Simulation summary

formula  space group  system  experiment  theory  remark  result
YPb  Cmcm  -  -  r²SCAN  -  electronic DOS in a window of about ±0.2 eV centered on the Fermi energy 0.534 states/eV per atom; mean Fermi velocity ⟨vF⟩ 5.025 10⁵ m/s
Ti3TaMoAl  I4/mmm  -  -  PET-MAD-S 1.6 (machine-learned potential)  -  C44 38.42 GPa; VRH Poisson's ratio 0.404; longitudinal wave velocity of the polycrystalline aggregate 4.746 km s⁻¹; transverse elastic wave velocity in the polycrystal 1.903 km s⁻¹; Debye temperature from elastic constants 251.8 K
SrHgCu2As2  P-3m1  -  -  GGA-PBEsol  -  electronic DOS in a window of about ±0.2 eV centered on the Fermi energy 0.254 states/eV per atom
Li2HfIn3  P4/mmm  -  -  r²SCAN  -  electronic DOS in a window of about ±0.4 eV centered on the Fermi energy 0.365 states/eV per atom; max. Γ phonon freq. (computed cell) 335.1 1/cm
HfNbMo6  P4/mmm  -  -  GGA-PBEsol  -  bulk modulus B 241 GPa
rock-salt BaTe  Fm-3m  -  -  RS-DDH  -  calculated lowest direct bandgap 2.968 eV
MgRhSb  F-43m  -  -  GGA-PBEsol  -  lowest Γ-point phonon frequency excluding acoustic modes (imaginary reported as negative) 170.4 1/cm
V3Cu2  I4/mmm  at 6 GPa  -  HSE  -  calculated Eg 0.00 eV
HfNbMo2  P4/mmm  -  -  r²SCAN  -  basal-plane ρλ 5.772 10⁻¹⁶ Ω m²; ρ0λ along c 6.089 10⁻¹⁶ Ω m²
Zn2InPN4  I-4  -  -  TASK  doubtful  harmonic average of the effective mass of holes over crystal directions 0.984 m₀
Ag3AsSe4  P-43m  -0.8% biaxial strain in the (111) plane  -  HSE  doubtful  calculated lowest direct bandgap 0.678 eV
MnFeInGa  Pmmm  ε_biax = -3% in the (010) plane  -  SevenNet-l3i5 (machine-learned potential)  doubtful: it relaxed to a cell whose proportions differ from the given one's by over 8%  lowest Γ-point phonon frequency excluding acoustic modes (imaginary reported as negative) 82.29 1/cm
CsBrF2  R-3m  -  -  LDA  -  one-third of the trace of the high-frequency dielectric tensor 2.729; mean long-wavelength refractive index 1.652; signed birefringence (nε − nω) 0.217
ZrSiNbN3  P3m1  -  -  r²SCAN  -  electronic DOS in a window of about ±0.2 eV centered on the Fermi energy 0.270 states/eV per atom
ordered AlP0.75As0.25  I-42m  -  -  PET-OMat-S (machine-learned potential)  -  Voigt–Reuss–Hill shear modulus 45.07 GPa; E_VRH 113.5 GPa; C11 120.2 GPa; C12 57.72 GPa; C13 57.99 GPa; C33 119.6 GPa
YRhPtZn  F-43m  -  -  r2SCAN+D3(BJ)  -  electronic DOS in a window of about ±0.2 eV centered on the Fermi energy 0.488 states/eV per atom; mean Fermi velocity ⟨vF⟩ 4.467 10⁵ m/s
YAl2CNO  R-3m  -  -  rSCAN  -  calculated lowest direct bandgap 1.430 eV
AgCuCdGeSe3S  P1  -  -  r²SCAN  -  calculated Eg 0.26 eV
Na6OTe2  P-3m1  -  -  GGA-PBEsol  -  Voigt–Reuss–Hill shear modulus 16.21 GPa; E_VRH 40.35 GPa; C11 48.85 GPa; C12 15.50 GPa; C13 16.69 GPa
Rb4AgH5  R-3m  -  -  HSE  -  calculated lowest direct bandgap 2.601 eV; harmonic average of the effective mass of holes over crystal directions 1.300 m₀
TiTa2CN2  P-3m1  -  -  HSE  -  atomic volume 10.3 Å3/atom
Nb2B3  Imm2  -  -  MS2  -  E_f -0.52 eV atom⁻¹
Ba2ZrSnO6  Fm-3m  -  -  PET-MAD-S 1.6+D3(BJ) (machine-learned potential)  without LO-TO splitting  highest Γ-point phonon frequency 783 1/cm
NiAs-type titanium(II) selenide  -  -  -  HISS  -  calculated Eg 0.00 eV
zinc-blende aluminium nitride  -  ε_biax = -1% in the (001) plane  unstrained AlN (P63mc): volume = 10.43 Å³/atom (diffraction)  r²SCAN  -  atomic volume 10.3 Å3/atom
orthorhombic indium orthovanadate  -  ε_biax = +1.5% in the (100) plane  unstrained InVO4 (Cmcm): volume = 13.53 Å³/atom (diffraction)  PET-MAD-S 1.6+D3(BJ) (machine-learned potential)  -  atomic volume 13.7 Å3/atom
Hf2Sn2SeS  P4mm  -  -  GGA-PBEsol  -  bulk modulus B 112 GPa
PtPd  P6_3/mmc  -  -  GGA-PBEsol  -  atomic volume 14.8 Å3/atom
SrIn2P2  R-3m  -  -  r²SCAN  -  lowest Γ-point phonon frequency excluding acoustic modes (imaginary reported as negative) 63.08 1/cm
Ti2NbMg  P4/mmm  -  -  SOGGA11  -  lowest Γ-point phonon frequency excluding acoustic modes (imaginary reported as negative) 141.2 1/cm
Al4NP2As  P-4m2  -  -  LAK  -  atomic volume 18.2 Å3/atom
V4MoAl  P4/mmm  -  -  GGA-PBEsol  -  bulk modulus B 189 GPa